| Formula | Space group | System | Theory | Remark | Result | experiment |
|---|---|---|---|---|---|---|
| AgNi5Se | P4/mmm, no. 123 | - | SevenNet-0 (machine-learned potential) | - | elastic constant C44 49.96 GPa; Poisson's ratio (Hill average) 0.366; longitudinal speed of sound in a polycrystal 4.727 km/s; transverse speed of sound in a polycrystal 2.174 km/s; elastic Debye temperature 312.9 K | - |
| LaIn2 | Cmmm | - | SevenNet-l3i5 (machine-learned potential) | - | shear modulus (Hill average) 11.28 GPa; Young's modulus (Hill average) 30.93 GPa; elastic constant C11 67.10 GPa; elastic constant C12 46.32 GPa; elastic constant C13 36.19 GPa; elastic constant C33 34.73 GPa | - |
| AlCo4Ni3 | P4/mmm, no. 123 | fixed Ti3Co4Al cell | LDA (VWN) | - | density of states within about 0.2 eV of the Fermi level 1.962 states/eV per atom; spin polarisation near the Fermi level -77.56 %; largest spin moment on one atom 1.535 μB | - |
| C13H9BrN2O2Te | P21/c, no. 14 | - | r²SCAN+D3(BJ) | - | volume 11.0 Å³ per atom | - |
| CrLiKO4 | I-4, no. 82 | -1% biaxial strain parallel to (001) | GGA-PBEsol | - | volume 17.3 Å³ per atom | unstrained CrLiKO4 (Pna21): volume = 15.01 Å³/atom (diffraction) |
| 1T-tantalum disulphide | - | +2% uniaxial deformation along [11-20] | DFT-LDA | - | density of states within about 0.2 eV of the Fermi level 0.548 states/eV per atom; mean Fermi velocity 4.980 10⁵ m/s | - |
| anhydrous magnesium chloride (MgCl2) | - | isolated sheet | HSE12s | - | ionization energy 9.40 eV | - |
| tetramanganese nitride (Mn4N) | Pm-3m, no. 221 | -1.5% biaxial strain parallel to (110) | MS1 | doubtful | density of states within about 0.2 eV of the Fermi level 0.366 states/eV per atom; spin polarisation near the Fermi level 44.17 %; largest spin moment on one atom 3.528 μB | unstrained Mn4N (perovskite type, Pm-3m): ordered moment = 3.85 μB (for Mn, Mn(e) site, antiparallel to Mn(f)) |
| UCo2Ni2Pb | Imm2 | - | r2SCAN meta-GGA | doubtful | theoretical band gap 0.00 eV | - |
| Nb5Pt2 | I4/mmm | - | MACE-MPA-0 (machine-learned potential) | - | elastic constant C44 44.33 GPa; Poisson's ratio (Hill average) 0.365; longitudinal speed of sound in a polycrystal 4.822 km/s; transverse speed of sound in a polycrystal 2.221 km/s; elastic Debye temperature 287.1 K | - |
| barium fluorozirconate (BaZrF6) | Fm-3m, no. 225 | - | WC | - | theoretical smallest direct gap 7.120 eV | - |
| Pt2S2SeTe | P1, no. 1 | P1 chemical order, 58% hetero-pairs | rev-vdW-DF2 | - | density 8.857 g/cm³; mean distance to the nearest neighbour 2.478 Å; lattice constant a 6.278 Å; lattice constant b 6.339 Å; lattice constant c 7.513 Å | - |
| V6CrRu | Cmmm | at 5 GPa | r²SCAN-L | - | density of states within about 0.2 eV of the Fermi level 1.102 states/eV per atom | - |
| Al4AgMn3 | Pmmm, no. 47 | - | GGA-PBEsol | - | density of states within about 0.2 eV of the Fermi level 0.884 states/eV per atom; spin polarisation near the Fermi level -51.66 %; largest spin moment on one atom 1.714 μB | - |
| RhCa2 | Fm-3m, no. 225 | - | HISS | - | volume 27.8 Å³ per atom | - |
| Al2Li3La | P6/mmm, no. 191 | +1% uniaxial deformation along [11-20] | SOGGA | - | volume 20.1 Å³ per atom | - |
| PtCu2Al | P4/mmm | - | HSE06 hybrid DFT | doubtful: it includes the strain energy of another functional's geometry | formation energy -0.55 eV per atom | - |
| In4Pt4Co4Zr3Hf | P-43m, no. 215 | parallel spins | r2SCAN meta-GGA | - | theoretical band gap 0.00 eV | - |
| ZnPtCoTi | F-43m, no. 216 | - | r2SCAN meta-GGA | not the ground state | elastic constant C12 155.4 GPa; elastic constant C44 111.3 GPa; largest spin moment on one atom 1.467 μB; Poisson's ratio (Hill average) 0.324; longitudinal speed of sound in a polycrystal 4.989 km/s; transverse speed of sound in a polycrystal 2.545 km/s | - |
| silicon monoselenide (SiSe) | Cmc21, no. 36 | - | r²SCAN+rVV10 | - | theoretical smallest direct gap 0.781 eV | - |
| Al3Fe5 | Cmmm, no. 65 | +1.5% uniaxial deformation along [001] | BEEF-vdW | doubtful | volume 11.9 Å³ per atom | - |
| aluminium diboride (AlB2) | P6/mmm, no. 191 | -2% uniaxial deformation along [1-100] | DFT-LDA | - | volume 8.2 Å³ per atom | - |
| Ni4PdCo3 | C2/m, no. 12 | -2% biaxial strain parallel to (100) | GGA-PBEsol | - | lattice constant a 8.057 Å; lattice constant b 3.429 Å; lattice constant c 6.885 Å; density 9.992 g/cm³; mean distance to the nearest neighbour 2.398 Å; shortest distance from Pd to its first shell of neighbours 2.498 Å | - |
| GaFeY | P4/nmm, no. 129 | +1% biaxial strain parallel to (110) | r2SCAN meta-GGA | - | volume 19.1 Å³ per atom | - |